{"formula": "NaMgAs", "sg": "No. 129", "xc": "PET-MAD-S 1.6 (machine-learned potential)", "V/N [Å^3/atom]": 22.7, "measured": "volume 23.18 Å³/atom (diffraction)"}